PET-OMat-S (machine-learned potential) run on ZnCrN2 [P6_3mc, hexagonal] finished: energy of formation = -0.21 eV/atom
rVV10 run on Ti2PSe2, two-dimensional (2D) nanosheet finished: work function = 5.44 eV
hybrid DFT (HSE06) run on CsRb3Pt2Bi2Sb2 [Amm2], 1 + 1 superlattice finished: density = 6.236 g/cm³, mean distance to the nearest neighbour = 3.044 Å, lattice constant a = 6.962 Å, lattice constant b = 7.577 Å, lattice constant c = 14.55 Å, mean distance from Bi to its 3 nearest neighbours = 2.820 Å
DFT (PBEsol) run on Sc3BiS2 [Immm, orthorhombic] finished: volume = 20.1 Å³/atom
AM05 run on La2PdPtGe4 [C2/m, monoclinic], 2 + 2 superlattice finished: density of states within about 0.4 eV of the Fermi level = 0.398 states/eV per atom
PET-OMAD-S (machine-learned potential) run on ZrAuGa [P63/mmc] finished: bulk modulus = 127 GPa
hybrid DFT (HSE06) run on MgSiAsP [I2_12_12_1, orthorhombic], 1 + 1 superlattice finished: density = 2.991 g/cm³, mean distance to the nearest neighbour = 2.355 Å, lattice constant a = 5.769 Å, lattice constant b = 5.846 Å, lattice constant c = 10.42 Å, mean distance from P to its 4 nearest neighbours = 2.409 Å
DFT (r2SCAN) run on Co3Al [Fm-3m] finished: net moment = 1.19 μB/atom
r2SCAN+rVV10 run on Ta2NiRh [Pmm2, orthorhombic], 1 + 1 superlattice finished: volume = 14.9 Å³/atom
DFT (r2SCAN) run on CaMgPb2P4 [I-4], 3 + 3 superlattice finished: volume = 28.7 Å³/atom
BEEF-vdW run on ordered SrSi0.5Ge0.5O3 [Pmma, orthorhombic], 2 + 2 superlattice finished: onset of strong absorption (10 per μm) = 5.107 eV, reflectance at 589 nm = 13.52 %, refractive index at 589 nm = 2.136, extinction coefficient at 589 nm = 0.215, refractive index at 193 nm = 2.409, extinction coefficient at 193 nm = 0.290
DFT (r2SCAN) run on D019 Ni3Sn finished: reflectance at 589 nm = 60.01 %, refractive index at 589 nm = 2.319, extinction coefficient at 589 nm = 3.490, refractive index at 193 nm = 1.657, extinction coefficient at 193 nm = 1.945
DFT (PBEsol) run on cubic perovskite SrNbO3 [Pm-3m, cubic] finished: volume = 13.0 Å³/atom; vs lab value: SrNbO3 (Pnma): volume 13.07 Å³/atom (diffraction)
PET-OMat-S (machine-learned potential) run on TiMnV4Mo2 [Pmmn, orthorhombic], 2 + 2 superlattice finished: volume = 14.0 Å³/atom
DFT (r2SCAN) run on ordered NaSr0.5Ca0.5Sb [P-4m2, tetragonal], 1 + 1 superlattice finished: energy of formation = -0.96 eV/atom
DFT-LDA run on 1T-lithium titanium disulfide [P-3m1, trigonal] finished: theoretical band gap = 0.00 eV
DFT (PBEsol) run on Nb2V2CrMoAl2 [Pm], 1 + 1 superlattice finished: net moment = 0.04 μB/atom
PET-OMat-S (machine-learned potential) run on ZrNiAuAl [P-3m1, trigonal] finished: shear modulus (Hill average) = 54.43 GPa, Young's modulus (Hill average) = 144.2 GPa, elastic constant C11 = 217.0 GPa, elastic constant C12 = 108.3 GPa, elastic constant C13 = 93.97 GPa, elastic constant C33 = 212.3 GPa
DFT (r2SCAN) run on MgSnSi2O6, two-dimensional (2D) nanosheet, two layers, parallel, Sn over Si finished: theoretical band gap = 3.06 eV
hybrid DFT (HSE06) run on ordered Hf1.5Zr1.5Ru2Ir [Pmma, orthorhombic], 2 + 2 superlattice finished: volume = 17.2 Å³/atom
hybrid DFT (HSE06) run on L12 Pd3Sn [Pm-3m, cubic] finished: theoretical band gap = 0.00 eV
HSE06+BSE run on RbTlF2 [Amm2], 1 + 1 superlattice finished: binding energy of the lowest direct exciton = 0.756 eV, energy of the lowest bright exciton = 3.226 eV, refractive index at 589 nm with excitons = 2.023
DFT (r2SCAN) run on TaAu3Zn2 [P4/mmm] finished: density = 15.38 g/cm³, mean distance to the nearest neighbour = 2.771 Å, lattice constant a = 2.977 Å, lattice constant c = 11.00 Å, mean distance from Ta to its 12 nearest neighbours = 2.907 Å
DFT (PBEsol) run on SmInTeSe [R3m], 1 + 1 superlattice finished: volume = 30.0 Å³/atom
DFT (r2SCAN) run on Li2RuIrNi2Ga2 [P-4m2, tetragonal], 1 + 1 superlattice finished: density of states within about 0.4 eV of the Fermi level = 0.573 states/eV per atom
DFT (r2SCAN) run on dizirconium silicide [P4/nmm, tetragonal] finished: density = 5.938 g/cm³, mean distance to the nearest neighbour = 2.782 Å, lattice constant a = 3.922 Å, lattice constant c = 7.656 Å, mean distance from Zr to its 5 nearest neighbours = 2.817 Å; vs lab value: Zr2Si (I4/mcm): density 5.8 g/cm³
hybrid DFT (HSE06) run on ordered Ba0.5Sr0.5MgPH [P3m1, trigonal], 2 + 2 superlattice finished: energy of formation = -0.88 eV/atom
DFT-LDA run on ordered AlSb0.5As0.5 [Cmmm, orthorhombic], 1 + 1 superlattice finished: onset of strong absorption (10 per μm) = 2.268 eV, reflectance at 589 nm = 38.12 %, refractive index at 589 nm = 4.211, extinction coefficient at 589 nm = 0.256, refractive index at 193 nm = 0.893, extinction coefficient at 193 nm = 2.368
MACE-MPA-0 (machine-learned potential) run on ordered LaTa0.5Nb0.5O4 [Cm, monoclinic], 2 + 2 superlattice finished: volume = 14.1 Å³/atom
SevenNet-l3i5 (machine-learned potential) run on CrFeNi8 [P4/m, tetragonal], 1 + 1 superlattice finished: volume = 10.9 Å³/atom
optPBE-vdW run on RhSn2 [Cmce, orthorhombic] (remark: doubtful: it includes the strain energy of another functional's geometry) finished: energy of formation = -0.35 eV/atom
DFT (PBEsol) run on FeCo2Ni2Pt [Cm, monoclinic], 2 + 2 superlattice finished: mean distance from Co to its 12 nearest neighbours = 2.518 Å, mean distance from Ni to its 12 nearest neighbours = 2.526 Å